Calculated properties

formula, space group, case, theory, result, experiment
In3GaS4, I422, -, PBEsol, a 7.532 Å; c lattice constant 6.500 Å; crystallographic density D_x 4.886 g/cm³; ⟨d_NN⟩ 2.671 Å, -
TaSbO5, "I4mm, No. 107", -, r²SCAN, a 5.287 Å; c lattice constant 9.228 Å; crystallographic density D_x 4.926 g/cm³; ⟨d_NN⟩ 1.895 Å, -
LiLaBi2, P4/nmm, +1.5% uniaxial strain along [110], r²SCAN, a 4.546 Å; c lattice constant 11.14 Å; crystallographic density D_x 8.130 g/cm³; ⟨d_NN⟩ 3.081 Å; minimum first-shell distance around Li 2.875 Å; maximum distance from Li to its first-shell neighbors 3.661 Å, -
strontium calcium cadmium oxide (SrCaCd2O4), "P4/mmm, No. 123", -, PBEsol, a 4.291 Å; c lattice constant 6.489 Å; crystallographic density D_x 5.788 g/cm³; ⟨d_NN⟩ 2.282 Å, -
tungsten molybdenum selenide (WMoSe4), -, isolated sheet, PBE, a 3.320 Å; b-axis lattice constant 5.751 Å; ⟨d_NN⟩ 2.543 Å; height difference Δz between the highest and lowest atoms 3.348 Å, -
TaPt3S2Se6, "Pm, No. 6", +1% biaxial strain in the (010) plane, PBE+D3(BJ), a 8.311 Å; b-axis lattice constant 3.597 Å; c lattice constant 8.343 Å; crystallographic density D_x 8.765 g/cm³; ⟨d_NN⟩ 2.460 Å; minimum first-shell distance around Se 2.477 Å, -
Ge2As2Te5, P-3m1, +1.5% uniaxial strain along [11-20], rev-vdW-DF2, a 4.157 Å; c lattice constant 16.56 Å; crystallographic density D_x 6.197 g/cm³; ⟨d_NN⟩ 2.914 Å; minimum first-shell distance around As 2.854 Å; maximum distance from As to its first-shell neighbors 3.037 Å, "unstrained Ge2As2Te5 (trigonal, P-3m1): a = 4.084, c = 17.01 Å, density = 6.3 g/cm³ (X-ray density)"
Zr2PbSiO8, "I-4m2, No. 119", +0.8% uniaxial strain along [001], PBEsol, a 6.751 Å; c lattice constant 6.547 Å; crystallographic density D_x 6.073 g/cm³; ⟨d_NN⟩ 1.884 Å; minimum first-shell distance around Si 1.660 Å; maximum distance from Si to its first-shell neighbors 1.660 Å, -
Hg2SeTe, "P3m1, No. 156", +2% uniaxial strain along [11-20], PBEsol, a 4.456 Å; c lattice constant 7.292 Å; crystallographic density D_x 7.929 g/cm³; ⟨d_NN⟩ 2.698 Å; minimum first-shell distance around Hg 2.658 Å; maximum distance from Hg to its first-shell neighbors 2.825 Å, -
nickel tungsten oxide (NiWO4), "P2/c, No. 13", -1.2% uniaxial strain along [001], r²SCAN, a 4.605 Å; b-axis lattice constant 5.683 Å; c lattice constant 4.860 Å; crystallographic density D_x 8.004 g/cm³; ⟨d_NN⟩ 1.879 Å; minimum first-shell distance around O 1.811 Å, "NiWO4 (P2/c): a = 4.6, b = 5.666, c = 4.912 Å (powder X-ray diffraction, on the paper's own axes)"
In2Ga4P5As, "Cm, No. 8", -3.6% uniaxial strain along [100], PBEsol, a 19.87 Å; b-axis lattice constant 4.005 Å; c lattice constant 6.567 Å; crystallographic density D_x 4.691 g/cm³; ⟨d_NN⟩ 2.376 Å; minimum first-shell distance around Ga 2.299 Å, -
VAsBr, "P3m1, No. 156", -2% uniaxial strain along [1-100], PBE+D3(BJ), a 3.284 Å; c lattice constant 6.094 Å; crystallographic density D_x 5.938 g/cm³; ⟨d_NN⟩ 2.495 Å; minimum first-shell distance around As 2.481 Å; maximum distance from As to its first-shell neighbors 2.482 Å, -